Computed values

r²SCAN run on orthorhombic Au3In2Ga (Cmcm, #63) finished: volume = 21 Å³/atom
r²SCAN+rVV10 run on tetragonal Pr2O2IBr (P4mm, #99) finished: volume = 24 Å³/atom
r²SCAN run on tetragonal ZrRhIrIn (I-4m2, #119) finished: volume = 17 Å³/atom
r²SCAN+U run on triclinic Li5Ni4MnO10 (P-1, #2) finished: volume = 8 Å³/atom
r²SCAN+rVV10 run on trigonal NaTlPaCl6 (P-31c, #163) finished: volume = 32 Å³/atom
r²SCAN+rVV10 run on orthorhombic La4FeSb2Se10 (Pbcm, #57) finished: volume = 25 Å³/atom; vs expt.: volume = 25.19 Å³/atom (293 K, diffraction)
r²SCAN run on monoclinic Na3Np2VN6 (C2/m, #12) finished: volume = 13 Å³/atom
r²SCAN run on orthorhombic Mg6InSn2 (Immm, #71) finished: volume = 23 Å³/atom